First-principles data

A slab cut parallel to the (001) plane of magnesium monoxide (~8 Å thick) was studied in PBE+D3(BJ), where its conduction band minimum below the vacuum level equals 1.45 eV.
A (11-20) slab of Al1 S1 Se1 Tl1 in R3m, rhombohedral (3.7-Å-thick slab) was studied in GGA-PBEsol, where its conduction band minimum below the vacuum level equals 4.12 eV.
A (11-20) slab of Al1 N3 Sc1 Y1 in P3m1, trigonal (6.3-Å-thick slab) was studied in DFT-LDA, where its conduction band minimum below the vacuum level equals 2.34 eV.
A slab cut parallel to the (110) plane of muriate of potash (roughly 8 Å in thickness, outermost K sites occupied by Na) was studied in HSE06 hybrid DFT, where its conduction band minimum below the vacuum level equals 2.31 eV.
Within GGA-PBEsol, a (110) slab of zircon (ZrSiO4) (9.3-Å-thick slab) is found to have a conduction band minimum below the vacuum level of 3.38 eV.
A 2D sheet of O2 Pb1 Sn1 in P4/nmm, tetragonal (1 ML) was studied in r2SCAN+D3(BJ) (remark: doubtful), where its conduction band minimum below the vacuum level equals 1.49 eV.
Within r2SCAN+D3(BJ), a (110) slab of zinc-blende boron monophosphide (6.4-Å-thick slab) is found to have a conduction band minimum below the vacuum level of 5.10 eV.
Within DFT-LDA, a (001) slab of rock-salt lead monotelluride in Fm-3m, cubic (16.4-Å-thick slab) is found to have a conduction band minimum below the vacuum level of 4.13 eV. Experimentally, PbTe (Fm-3m) has an electron affinity of 4.6 eV (photoemission).
The (11-20) surface of SnSiGe2 in R3m (4.1 Å film, hydrogen-capped) was studied in PBE+D3, where its conduction band minimum below the vacuum level equals 3.08 eV.
A (110) slab of titanium disulphide in I-42d, tetragonal (9.5-Å-thick slab) was studied in GGA-PBE, where its conduction band minimum below the vacuum level equals 5.23 eV.
Within GGA-PBEsol, a (110) slab of Pb2 S1 Se1 in P4mm, tetragonal (9.2-Å-thick slab) is found to have a conduction band minimum below the vacuum level of 3.74 eV.
Within GGA-PBE, a 2D sheet of Br3 Cl2 Cr2 I1 is found to have a conduction band minimum below the vacuum level of 4.76 eV.
The (100) surface of GaAl2As3 in I-4m2 (8.0 Å film) was studied in GGA-PBE, where its conduction band minimum below the vacuum level equals 4.16 eV.
A 2D sheet of skippenite (Bi2Se2Te) (N = 3 layers) was studied in HSE06@PBE, where its conduction band minimum below the vacuum level equals 4.61 eV.
Within vdW-DF-cx, the (010) surface of InGaAl2P4 in Cm (9.8 Å film) is found to have a conduction band minimum below the vacuum level of 4.38 eV.
Within HSE06@PBE, the (001) surface of Sr2PdO3 in Immm (12.7 Å film) is found to have a conduction band minimum below the vacuum level of 2.07 eV.